Computed values

## monoclinic Sr2GeSiAs4 (space group C2/c)
r²SCAN results
formation enthalpy: -0.73 eV atom⁻¹

## BiBO3 (space group P213)
r²SCAN results
atomic volume: 13.6 Å^3/atom
measured: BiBO3 (P21/c): volume 13.07 Å³/atom (diffraction)

## monoclinic Nb20C15O4 (space group P2/m)
r²SCAN results
formation enthalpy: -0.91 eV atom⁻¹

## tetragonal aluminum orthotantalate (space group I41md)
HSE results
calculated lowest direct bandgap: 4.31 eV
calculated E_gap with SO coupling: 4.29 eV

## monoclinic AlZr3GeSiSe3 (space group Pm)
r²SCAN results
shear modulus: 78 GPa
Young's modulus: 189 GPa

## Bi8In3IrTa4O27S (space group P1)
HSE results
atomic volume: 14.5 Å^3/atom

## WAl12 (space group P3), (0001) surface, slab: large
r²SCAN results
E_ads(F) from r2SCAN: -1.73 eV

## triclinic NaSr2Y(CN2)4 (space group P-1)
r²SCAN results
atomic volume: 14.9 Å^3/atom

## TaRu7 (space group P-6m2)
r²SCAN results
atomic volume: 14.0 Å^3/atom

## Mg3CdTe4 (space group Pmn21)
HSE06+D3 results
atomic volume: 32.4 Å^3/atom

## SrY2Ga2O5S2 (space group I4/mmm)
DD-RSH-CAM with spin-orbit coupling results
calculated band gap: 3.98 eV

## rhombohedral Ca4Sn3Te7 (space group R-3m)
r2SCAN+rVV10 results
crystallographic density D_x: 5.18 g/cc
decomposition energy ΔE_d (compound minus competing phases): 45 meV atom⁻¹
cohesive energy per atom: 3.81 eV atom⁻¹

## monoclinic Pb3Pt2Sn3O16 (space group P2), (11-2)-oriented surface
r²SCAN results
surface energy σ: 1.16 J/m^2

## trigonal ordered Ge0.125Si0.875C (space group P3m1)
r2SCAN+rVV10 results
crystallographic density D_x: 3.61 g/cc
decomposition energy ΔE_d (compound minus competing phases): 50 meV atom⁻¹
cohesive energy per atom: 6.45 eV atom⁻¹

## K2Hg (space group P63/mmc), (10-10) surface
r2SCAN+rVV10 results
surface energy σ: 0.07 J/m^2

## hexagonal BaHfTe2 (space group P63/mmc), (10-12)-oriented surface
r2SCAN+rVV10 results
surface energy σ: 0.39 J/m^2

## Ca2BiI (space group C2/c)
an optimally tuned hybrid (PBE-based) results
tuned short-range Hartree–Fock exchange fraction: 35.8 %
spread Ω of the Wannier function used in the optimal tuning: 5.67 Å²

## Cu3Ga4Se8 (space group P-4), (102) surface
r²SCAN results
remark: on the CuGa2Se4 side of (102), with the saddle 0.10 eV below the gas
DFT-r2SCAN reaction barrier for H2O dissociation starting from the free molecule and clean surface: 0.00 eV

## Hf9Si8N16 (space group P31m)
r²SCAN results
atomic volume: 12.5 Å^3/atom

## rhombohedral TlLa15O24 (space group R-3)
the study of doping limits (r2SCAN, against HSE06's band edges) results
p-type pinning energy relative to the VBM: 1.07 eV
upper limit of the Fermi level under n-type doping, measured down from the CBM: 1.55 eV
lower of the n-type and p-type doping limits: 1.07 eV

## monoclinic LiHgZn3InS6 (space group C2)
r²SCAN results
crystallographic density D_x: 4.58 g/cc
decomposition energy ΔE_d (compound minus competing phases): 18 meV atom⁻¹
cohesive energy per atom: 3.09 eV atom⁻¹

## orthorhombic BaCe2O4 (space group Cmcm)
r²SCAN results
remark: the magnetic order is undecided
largest site-resolved magnetic moment: 0.88 μB
volume magnetization μ_0M: 0.00 T
magnitude of the spin polarization at the Fermi level: 0.00 %
E(lowest non-FM order) − E(FM): 0.0 meV per magnetic atom

## monoclinic HgSn11(C2O4)12 (space group C2)
r2SCAN+rVV10 results
crystallographic density D_x: 3.84 g/cc
decomposition energy ΔE_d (compound minus competing phases): 178 meV atom⁻¹
cohesive energy per atom: 5.50 eV atom⁻¹

## rhombohedral argentic fluoride (space group R-3m)
r²SCAN results
remark: the magnetic order is undecided
magnetic moment: 0.33 μB per atom